Computed values

NiB in P63/mmc, +2% biaxial strain in the (0001) plane
functional: PET-OMat-S (machine-learned potential)
volume: 8.7 Å³ per atom
experiment: unstrained NiB (Cmcm): volume = 8.02 Å³/atom (diffraction)